First-principles data

At the PET-MAD-S 1.6 (machine-learned potential) level, SiGe [No. 160] ((0001)-plane biaxial strain: +2.4%) (remark: without LO-TO splitting) shows a highest Γ-point phonon frequency of 437 cm-1. When Si0.5Ge0.5 (diamond-type random alloy, Fd-3m) is measured, the highest zone-centre phonon is 490 cm⁻¹ (film, 300 K, Raman scattering).
According to DFT (r2SCAN), scandium aluminate [No. 148] has a formation energy per atom of -3.52 eV/atom.